formula; symmetry; system; experiment; theory; remark; result
GaSbSeTe2; -; ultrathin sheet; -; HSE06@PBE; doubtful; IP 4.9 eV
TiTa2Nb2N5; C2/m; -; -; DFT (PBEsol); -; "lattice parameter along the a axis 9.765 angstrom; lattice parameter b 4.317 angstrom; lattice parameter c 6.873 angstrom; ρ 10.73 g/cm3; mean nearest-neighbor separation 2.126 angstrom; β (conventional cell) 134.7 degrees"
MoWSi4; C2/m; +0.75% biaxial strain in the (001) plane; -; DFT (PBEsol); -; density of states within about 0.2 eV of the Fermi energy 0.094 states/eV per atom
Al5PAs2Sb2; R3m; -; -; DFT (PBEsol); -; E_form -0.3 eV/atom
Zn8S7Se; P3m1; -; -; DFT (PBEsol); -; calculated smallest direct gap 1.707 eV
Cd6S3Se2Te; P31m; -3% uniaxial strain along [1-100]; -; PET-OMAD-S (machine-learned potential); -; volume per atom 27 A^3/atom
WO2; P42/mnm; on the lattice of SnO2; -; DFT (PBEsol); -; "mean nearest-neighbor separation 2.007 angstrom; mean W-site bond distance (CN = 6) 2.070 angstrom"
MoSeTe; -; sheet, +1.2% biaxial strain in its plane; -; DFT-LDA; without LO-TO splitting; top zone-centre optical mode 321 cm⁻¹
ZnPbS2; R-3m; -; -; r2SCAN+rVV10; doubtful: it includes the strain energy of another functional's geometry; E_form -0.7 eV/atom
B6N5P; R32; at 1 GPa; -; rev-vdW-DF2; -; volume per atom 10 A^3/atom
GaScN2; Fd-3m; -; -; SevenNet-l3i5 (machine-learned potential); -; relative energy E_rel (reference: P4/mmm ordering) -21.55 meV atom⁻¹
D023 Al3Hf; -; -1% uniaxial strain along [001]; -; DFT (PBE); -; density of states within about 0.2 eV of the Fermi energy 0.286 states/eV per atom
MnTe; P63/mmc; +2% biaxial strain in the (11-20) plane; MnTe (P63/mmc): ordered moment 4.62 μB (for Mn, at 2 K, by neutron diffraction, on a single crystal); DFT (PBEsol); -; "avg. Fermi velocity v_F 3.358 10⁵ m/s; maximum spin magnetic moment on a single atom 3.669 Bohr magnetons; total energy per atom referenced to zero strain 2.992 meV atom⁻¹; average of the two in-plane principal stresses (tension taken as positive) 1.505 GPa"
cubic double perovskite MoFeSr2O6; -; at 4.5 GPa; "MoFeSr2O6 (double perovskite, Fm-3m) at ambient pressure: a = 7.888 Å; MoFeSr2O6 (double perovskite, P4/mmm) at ambient pressure: density 5714 kg/m³"; DFT (PBE); -; "lattice parameter along the a axis 7.894 angstrom; ρ 5.713 g/cm3; mean nearest-neighbor separation 2.112 angstrom; mean Fe-site bond distance (CN = 6) 2.015 angstrom"
MoW; Cmmm; -1.5% biaxial strain in the (010) plane; -; LAK; -; volume per atom 16 A^3/atom
fluorite-type PtAl2; Fm-3m; -; volume 17.20 Å³/atom (diffraction); RPBE; -; volume per atom 18 A^3/atom
MgAl2O4 spinel; Fd-3m; -; volume 9.42 Å³/atom (diffraction); MACE-MPA-0 (machine-learned potential); -; volume per atom 10 A^3/atom
SrCuTiO4; I4mm; -; -; SevenNet-0 (machine-learned potential); without LO-TO splitting; top zone-centre optical mode 715 cm⁻¹
Cd2Rb5As3; I4/mmm; -; -; DFT-LDA; -; volume per atom 31 A^3/atom
rocksalt SrS; Fm-3m; -; smallest direct gap 4.83 eV (NaCl structure, 2 K, at X); GW (G₀W₀@PBE); -; calculated smallest direct gap 4.512 eV
Pt4Fe3Mn; I4/mmm; on the lattice of MnFe3Ni4; -; DFT (PBE); -; "density of states within about 0.2 eV of the Fermi energy 0.983 states/eV per atom; spin polarization near the Fermi level 28.46 %; maximum spin magnetic moment on a single atom 2.474 Bohr magnetons"
Zr4Se4TeS3; -; ultrathin sheet; -; DFT (PBEsol); doubtful; IP 5.5 eV
Mo3WTaP5; P3m1; -2.4% biaxial strain in the (10-10) plane; -; optB88-vdW; -; density of states within about 0.2 eV of the Fermi energy 0.400 states/eV per atom
In2Al4PAs5; P3m1; -; -; DFT (PBEsol); -; E_form -0.2 eV/atom